Calculated properties

crystal  space group  method  E_f [eV atom⁻¹]  measured
α-SrTa2O6  -  HSEsol  -3.20  -
tetragonal Ni2B  I4/mcm  HSEsol  -0.28  formation enthalpy -63.8 kJ/mol, or -0.22 eV/atom (tetragonal, 298 K)
orthorhombic RbSb  P212121  r²SCANh  -0.59  formation enthalpy -100 kJ/mol, or -0.5182 eV/atom (298.15 K, National Bureau of Standards selected value)
rhombohedral CrBr3  R-3  MS2  -1.00  formation enthalpy -432.6 kJ/mol, or -1.121 eV/atom (298.15 K)